Simulation summary

## InGaNAs in Pm
DFT (PBE) results
lattice constant a: 6.595 Å
lattice constant b: 3.761 Å
lattice constant c: 12.82 Å
density: 5.802 g/cm³
mean distance to the nearest neighbour: 2.186 Å
β of the conventional cell: 100.2 °

## ZrTa6C7 in R-3m, +1% uniaxial strain along [0001]
DFT (PBEsol) results
lattice constant a: 3.151 Å
lattice constant c: 54.76 Å
density: 13.34 g/cm³
mean distance to the nearest neighbour: 2.230 Å
shortest distance from C to its first shell of neighbours: 2.215 Å
longest distance from C to its first shell of neighbours: 2.309 Å

## tetragonal manganese tetraphosphide in I4/mmm, no. 139, initially I4/mmm
DFT (PBEsol) results
remark: not the ground state
lattice constant a: 5.365 Å
lattice constant c: 4.951 Å
density: 4.168 g/cm³
mean distance to the nearest neighbour: 2.211 Å
shortest distance from Mn to another atom: 2.211 Å
observed: MnP4 (monoclinic, eight-layer stacking variant, C2/c): density = 4.09 g/cm³ (directly measured density)

## cubic Fe2Ti4B in Fd-3m, no. 227
DFT (PBE) results
lattice constant a: 11.55 Å

## trigonal ordered Cd0.5Zn0.5Te in P3m1, no. 156, biaxial ε∥ = +0.75%, (0001) plane
DFT (PBE) results
lattice constant a: 4.543 Å
lattice constant c: 7.425 Å
density: 5.418 g/cm³
mean distance to the nearest neighbour: 2.736 Å
shortest distance from Te to its first shell of neighbours: 2.683 Å
longest distance from Te to its first shell of neighbours: 2.859 Å

## monoclinic Ti3SrBa2O9 in Pm, no. 6, biaxial ε∥ = -2.4%, (001) plane
r2SCAN meta-GGA results
lattice constant a: 3.899 Å
lattice constant b: 3.861 Å
lattice constant c: 12.44 Å
density: 5.764 g/cm³
mean distance to the nearest neighbour: 2.058 Å
shortest distance from Ba to its first shell of neighbours: 2.749 Å

## rhombohedral Sn2NaAs2 in R-3m, no. 166, biaxial ε∥ = -0.75%, (0001) plane
r2SCAN meta-GGA results
lattice constant a: 3.997 Å
lattice constant c: 27.77 Å
density: 5.319 g/cm³
mean distance to the nearest neighbour: 2.759 Å
shortest distance from Sn to its first shell of neighbours: 2.680 Å
longest distance from Sn to its first shell of neighbours: 2.680 Å
observed: unstrained Sn2NaAs2 (trigonal layered, SnAs bilayers, R-3m): a = 4.004, c = 27.594 Å (hexagonal setting, powder XRD)

## monoclinic Li4GeCO6 in C2, no. 5, at a pressure of 16 GPa
r2SCAN meta-GGA results
lattice constant a: 8.972 Å
lattice constant b: 5.138 Å
lattice constant c: 5.219 Å
density: 3.493 g/cm³
mean distance to the nearest neighbour: 1.598 Å

## K2Co2Ge2O7 in Ama2
PBE+U results
lattice constant a: 14.69 Å
lattice constant b: 10.11 Å
lattice constant c: 5.409 Å

## orthorhombic AlB2N3 in Amm2, no. 38, at a pressure of 1 GPa
PBE+D3(BJ) results
lattice constant a: 6.501 Å
lattice constant b: 2.694 Å
lattice constant c: 14.43 Å
density: 2.382 g/cm³
mean distance to the nearest neighbour: 1.544 Å
shortest distance from N to its first shell of neighbours: 1.359 Å

## ordered Sn0.5Ge0.5Sb2Te4, 2D slab
DFT (PBE) results
lattice constant a: 4.307 Å
lattice constant b: 7.471 Å
mean distance to the nearest neighbour: 2.997 Å
height between the outermost atoms: 11.34 Å

## orthorhombic W3GeSi5 in Fmm2, no. 42, biaxial ε∥ = +1.5%, (001) plane
DFT (PBEsol) results
lattice constant a: 4.624 Å
lattice constant b: 13.87 Å
lattice constant c: 7.833 Å
density: 10.11 g/cm³
mean distance to the nearest neighbour: 2.589 Å
shortest distance from Ge to its first shell of neighbours: 2.594 Å

## monoclinic ordered NiGe0.125Si0.875 in Pm, no. 6, biaxial ε∥ = -1%, (100) plane
DFT (PBEsol) results
lattice constant a: 5.622 Å
lattice constant b: 3.296 Å
lattice constant c: 10.24 Å
density: 6.464 g/cm³
mean distance to the nearest neighbour: 2.266 Å
shortest distance from Ge to its first shell of neighbours: 2.315 Å

## PtPdNi4 in R-3m
DFT (PBE) results
lattice constant a: 4.357 Å
lattice constant c: 14.74 Å
density: 11.02 g/cm³
mean distance to the nearest neighbour: 2.384 Å

## VMoO5 in P4/n
r2SCAN meta-GGA results
lattice constant a: 6.587 Å
lattice constant c: 4.250 Å
density: 4.087 g/cm³
mean distance to the nearest neighbour: 1.724 Å
shortest distance from Mo to its first shell of neighbours: 1.768 Å
longest distance from Mo to its first shell of neighbours: 1.768 Å
observed: a = 6.608 Å

## BiSnSbTe4, 2D slab
DFT (PBE) results
lattice constant a: 4.410 Å
mean distance to the nearest neighbour: 3.103 Å
height between the outermost atoms: 11.22 Å
shortest distance from Bi to its first shell of neighbours: 3.073 Å
longest distance from Bi to its first shell of neighbours: 3.295 Å

## tetragonal W2TaTi in P4/mmm, no. 123
DFT (PBEsol) results
lattice constant a: 4.499 Å
lattice constant c: 3.176 Å
density: 15.41 g/cm³
mean distance to the nearest neighbour: 2.753 Å

## Nb2S3Te in P3m1
PBE+D3(BJ) results
lattice constant a: 3.378 Å
lattice constant c: 12.26 Å
density: 5.615 g/cm³
mean distance to the nearest neighbour: 2.517 Å

## cristobalite-type BAsO4 in I-4, +0.75% biaxial strain in the (110) plane
DFT (PBEsol) results
lattice constant a: 4.528 Å
lattice constant c: 6.864 Å
density: 3.533 g/cm³
mean distance to the nearest neighbour: 1.514 Å
shortest distance from O to its first shell of neighbours: 1.474 Å
longest distance from O to its first shell of neighbours: 1.474 Å
observed: unstrained BAsO4 (I-4): a = 4.466, c = 6.814 Å (diffraction), density = 3.64 g/cm³

## rhombohedral ordered RuGe0.75Si0.25 in R3, no. 146, biaxial ε∥ = -0.75%, (0001) plane
r2SCAN meta-GGA results
lattice constant a: 6.797 Å
lattice constant c: 8.314 Å
density: 9.737 g/cm³
mean distance to the nearest neighbour: 2.427 Å
shortest distance from Ge to its first shell of neighbours: 2.434 Å
longest distance from Ge to its first shell of neighbours: 3.002 Å

## orthorhombic ordered Hf0.25Ti0.75O2 in Cmmm, no. 65, ε_[100] = +1%, uniaxial
DFT (PBE) results
lattice constant a: 6.688 Å
lattice constant b: 6.672 Å
lattice constant c: 6.056 Å
density: 5.531 g/cm³
mean distance to the nearest neighbour: 1.975 Å
shortest distance from Ti to its first shell of neighbours: 1.958 Å

## hexagonal zinc sulfide in P6_3mc, no. 186, biaxial ε∥ = +0.8%, (0001) plane
r2SCAN meta-GGA results
lattice constant a: 3.840 Å
lattice constant c: 49.55 Å
density: 4.091 g/cm³
mean distance to the nearest neighbour: 2.336 Å
shortest distance from Zn to its first shell of neighbours: 2.335 Å
longest distance from Zn to its first shell of neighbours: 2.346 Å
observed: unstrained ZnS (16-layer polytype, P63mc): a = 3.82, c = 50.08 Å (diffraction); unstrained ZnS (α (hexagonal), P63mc): density = 4.09 g/cm³ (theoretical density)

## monoclinic PbAu2S3 in Cc, no. 9, ε_[010] = +0.5%, uniaxial
DFT (PBE) results
lattice constant a: 7.782 Å
lattice constant b: 16.15 Å
lattice constant c: 6.702 Å
density: 5.500 g/cm³
mean distance to the nearest neighbour: 2.380 Å
shortest distance from Au to its first shell of neighbours: 2.296 Å

## hexagonal Nb3Al3N8 in P-6, no. 174, at a pressure of 15 GPa
DFT-LDA results
lattice constant a: 7.928 Å
lattice constant c: 3.190 Å
density: 4.512 g/cm³
mean distance to the nearest neighbour: 1.828 Å
mean distance from the Nb site to its 4 nearest neighbours: 1.894 Å